First-principles data

Q: What does DFT (r2SCAN) give for U₃Co₂Si₇ (space group Cmmm, No. 65)?
A: The D(EF) is 0.52 per eV per atom.

Q: What does DFT (r2SCAN) give for Sc₂Zr₃Co₂ (space group C2/m, No. 12)?
A: The bulk modulus B0 is 89 GPa.

Task: estimate the DFT (r2SCAN) result for Fe₆NiPt₁₂ (space group R3̄, No. 148).
Answer: Fe–Pt nearest-neighbor distance 2.63 angstrom and Ni–Pt nearest-neighbor distance 2.75 angstrom

Task: estimate the DFT (r2SCAN) result for Ni2RhPtGe2 (space group P4mm).
Answer: Vzz at the Ni nucleus 1.86 ×10²¹ V/m², EFG asymmetry (Ni) 0.40, absolute value of the nuclear quadrupole coupling constant of nickel 7.27 MHz, highest ν_NQR(Ni) 3.73 MHz, Vzz at the Rh nucleus -3.82 ×10²¹ V/m² and EFG asymmetry (Rh) 0.00

Q: What does DFT (r2SCAN) give for Ga₂GeS (space group I4̄2d, No. 122)?
A: The effective mass of holes in the a–b plane is 0.77 m_e and the hole mass parallel to the c-axis is 0.71 m_e.

Task: estimate the r²SCAN+rVV10 result for C₉H₁₃F₆N₂O₂PRu (space group P1, No. 1).
Answer: [101] hole mass 11 m_e

Q: What does DFT (r2SCAN) give for La₃Sn (space group I4/mmm, No. 139)?
A: The atomic volume is 32.2 Å3/atom.
Experiment gives La3Sn (Pm-3m) a volume of 33.65 Å³/atom (diffraction).

Task: estimate the r²SCAN+rVV10 result for C₁₈H₁₄Cl₄CuN₄O₁₀ (space group P1̄, No. 2).
Answer: hole effective mass at 18 degrees from the crystallographic c direction 3.3 m_e, hole effective mass mh* at 23° from the (100) normal 11 m_e and effective hole mass 23° away from the [111̄] direction 28 m_e

Task: estimate the r²SCAN shifted to the HSE06 gap result for SrAl2S4 (space group Fddd).
Answer: refractive index na at 589 nm 2.17, refractive index at 589 nm for light polarized along b 2.15 and refractive index at 589 nm for light polarized along c 2.10

Task: estimate the DFT (r2SCAN) result for TiPt₁₂Sn₃ (space group P4/mmm, No. 123).
Answer: formation energy -0.53 eV per atom

Task: estimate the r²SCAN+rVV10 result for C₈H₁₂ClCu (space group P1̄, No. 2).
Answer: E_hull 144 meV/atom, cohesion energy 4.41 eV per atom and mass density 1.69 g/cm3

Q: What does DFT (r2SCAN) give for ScPd₂Si (space group Cmcm, No. 63)?
A: The calculated VBM–CBM gap is 0.00 eV.